{"formula": "MoWS2Se2", "case": "two-dimensional (2D) nanosheet, +0.8% uniaxial strain along a shortest lattice vector", "xc": "PET-MAD-S 1.6+D3(BJ) (machine-learned potential)", "energy relative to the unstrained cell [meV/atom]": 0.778, "uniaxial stress, positive in tension [N/m]": 0.985}
{"formula": "Si9Ge3N16", "sg": "P1", "xc": "GGA-PBE", "static permittivity": 8.6}
{"formula": "ZnPb2S2Se", "sg": "Cm", "xc": "LDA", "energy of formation [eV per atom]": -0.56}
{"formula": "Ga4P3As", "sg": "Cm", "case": "-1.5% uniaxial strain along [010]", "xc": "SCAN", "calculated smallest direct gap [eV]": 1.534}
{"formula": "AlGaIn2As4", "sg": "Cm", "xc": "GGA-PBE", "volume [Å³ per atom]": 26.7}
{"formula": "SnTiS2Se2", "sg": "Cm", "case": "-2.4% uniaxial strain along [100]", "xc": "GGA-PBE", "remark": "doubtful: the average over energy may be far from the value at the Fermi level itself, and can even change the other way", "density of states within about 0.4 eV of the Fermi level [states/eV per atom]": 0.265}
{"formula": "CuSr2O2Br2", "sg": "I4/mmm", "case": "+0.75% uniaxial strain along [001]", "xc": "r2SCAN+D3(BJ)", "volume [Å³ per atom]": 19.6, "expt.": "unstrained CuSr2O2Br2 (I4/mmm): volume 19.50 Å³/atom (diffraction)"}
{"formula": "InCoO3", "sg": "R32", "case": "at 4 GPa", "xc": "HSE", "calculated smallest direct gap [eV]": 3.856}
{"formula": "AuKO2", "sg": "Cmcm", "case": "+2% uniaxial strain along [001], other dimensions held", "xc": "GGA-PBE", "uniaxial stress, positive in tension [GPa]": 3.336}
{"formula": "HfOs2", "sg": "P63/mmc", "case": "+1.5% uniaxial strain along [11-20], other dimensions held", "xc": "r²SCAN", "calculated band gap [eV]": 0.00, "expt.": "unstrained HfOs2 (P63/mmc): band gap 0 eV (a metal, no gap)"}
{"formula": "InAlP2", "sg": "P-4m2", "xc": "GGA-PBEsol", "shear modulus (Hill average) [GPa]": 37.98, "Young's modulus (Hill average) [GPa]": 97.77, "elastic constant C11 [GPa]": 136.3, "elastic constant C12 [GPa]": 35.41, "elastic constant C13 [GPa]": 59.49}
{"formula": "W2GeSiO8", "sg": "Pmmm", "xc": "PET-MAD-S 1.6 (machine-learned potential)", "volume [Å³ per atom]": 10.0}
{"formula": "sphalerite ZnTe", "case": "-0.75% biaxial strain in the (001) plane", "xc": "GGA-PBE", "remark": "without LO-TO splitting", "top optical phonon [cm⁻¹]": 172, "expt.": "unstrained ZnTe (F-43m): highest zone-centre phonon 176.8 cm⁻¹ (inelastic neutron scattering at room temperature)"}
{"formula": "ZnNa2GeO4", "sg": "Pmm2", "xc": "MACE-MPA-0 (machine-learned potential)", "energy of formation [eV per atom]": -1.60}
{"formula": "ZrTi2N3", "sg": "P-3m1", "xc": "GGA-PBEsol", "density of states within about 0.2 eV of the Fermi level [states/eV per atom]": 0.370}
{"formula": "hcp Cu", "case": "+0.8% biaxial strain in the (0001) plane", "xc": "MEAM (force field)", "energy relative to the unstrained cell [meV/atom]": 1.294, "mean in-plane stress, positive in tension [GPa]": 2.138}